Calculated properties

Formula  Space group  Case  Method  Formation energy per atom [eV per atom]  measured
wurtz-stannite copper zinc silicon sulfide  -  -  OFR2  -0.60  -
CaZn2N2  P-3m1  -  revPBE+D3  -0.45  -
K3Ta2AsS11  Cc  -  rVV10  -0.89  -
LaNiO2  P4/mmm  -  r²SCAN  -2.46  -
1T-TiTe2  P-3m1  -  BEEF-vdW  -0.67  formation enthalpy -50.9 kcal/mol
β-potassium hexafluoroaluminate  -  -  r2SCANh  -3.47  K3AlF6 (tetragonal, I41/a): formation enthalpy -3326.3 kJ/mol (298 K)
spinel mercury indium sulfide  -  -  PBE0  -0.60  -
K₂B₄O₇ (potassium tetraborate)  P-1, #2  -  HSE  -2.49  K2B4O7 (phase not stated): formation enthalpy -796.9 kcal/mol (polycrystal, 298 K, solution calorimetry)
MnI₂ (manganese(II) iodide)  P-3m1, #164  -  GGA-PBEsol  -0.32  formation enthalpy -242.7 kJ/mol (298 K)
Rh2S3  Pbcn  -  rVV10  -0.52  formation enthalpy -260 kJ/mol (298 K, thermochemical tables)
AlB2-type hafnium diboride  P6/mmm, #191  -  rVV10  -0.93  formation enthalpy -80 kcal/mol (298 K)
MgCu2-type Al₂Sc  -  -  GGA-PBE  -0.48  formation enthalpy -141.6 kJ/mol (reaction calorimetry)
Ga₃Nb₅  I4/mcm, #140  -  RPBE  -0.32  formation enthalpy -212 kJ/mol (give or take 0.018, by direct synthesis calorimetry)
β-gallium nitride  -  -  HSE06+D3  -0.65  GaN (P63mc): formation enthalpy -37.7 kcal/mol (standard heat of formation extracted from N2 equilibrium pressure curve, equilibrium N2 pressure)
forsterite (magnesium orthosilicate)  Pnma, #62  -  HSE  -2.93  formation enthalpy -2175.7 kJ/mol (olivine, 298.15 K)
A15 PbNb₃  -  -  r2SCAN+rVV10  0.01  formation enthalpy -41.6 kJ/mol, or -0.1078 eV/atom (high-temperature direct synthesis calorimetry)
monoclinic lithium zirconate  C2/c, #15  -  r2SCAN+D4  -3.00  formation enthalpy -1777 kJ/mol, or -3.069 eV/atom (298.15 K, isoperibol solution calorimetry)
B2 CoTi  Pm-3m, #221  -  MS2  -0.48  formation enthalpy -82.6 kJ/mol (298 K, direct synthesis calorimetry)
Pd₂EuSi₂  I4/mmm, #139  -  DFT-LDA  -0.93  -
NaMnF₃ (sodium manganese trifluoride)  Pnma, #62  -  r2SCAN+D4  -2.95  -
FeSi-type osmium monosilicide  -  -  vdW-DF2  -0.08  formation enthalpy -65.2 kJ/mol (298 K)
orthorhombic dinickel silicide  -  -  PET-OMat (a learned potential that was trained on PBE), at its own relaxed structure and not DFT's  -0.55  formation enthalpy -132 kJ/mol (anti-PbCl2 type, low-temperature form, 298 K)
zincblende copper(I) fluoride  -  on the r2SCAN structure  RPA  -0.95  -
CoP3  Im-3  -  r²SCAN  -0.50  formation enthalpy -0.694 eV/atom (298 K)